First-principles data

LiOsIF5 in P-1, No. 2 / DFT-r2SCAN / formation energy per atom -2.02 eV/atom
ThCo5 in P6/mmm / DFT-PBE / formation energy per atom -0.14 eV/atom [measured: formation enthalpy -102 kJ/mol (give or take 0.024, by direct synthesis calorimetry)]
Rb2NaTlF6 in Fm-3m / PBE0 / formation energy per atom -2.54 eV/atom
Tm2TeO6 in P-31m, No. 162 / r²SCAN+rVV10 / formation energy per atom -2.59 eV/atom
TiMo8Pt in P4mm, No. 99 / DFT-PBE / formation energy per atom -0.11 eV/atom
Ba2BiAt in I4_1/amd, No. 141 / r²SCAN+rVV10 / formation energy per atom -1.48 eV/atom
Sc5As3P in P6_3/mcm, No. 193 / DFT-r2SCAN / formation energy per atom -1.31 eV/atom
BeSi2B2 in P-4m2, No. 115 / DFT-r2SCAN / formation energy per atom 0.04 eV/atom
TlCaF5 in P4/nbm / DFT-r2SCAN / formation energy per atom -2.92 eV/atom
NbSiBr7Cl in C2/m / r²SCAN+rVV10 / formation energy per atom -1.01 eV/atom
BaHfCl6 in F-43m, No. 216 / r²SCAN+rVV10 / formation energy per atom -2.47 eV/atom
calcium hexafluoroplumbate(IV) (CaPbF6) in P4_2/m, No. 84 / r²SCAN+rVV10 / formation energy per atom -2.96 eV/atom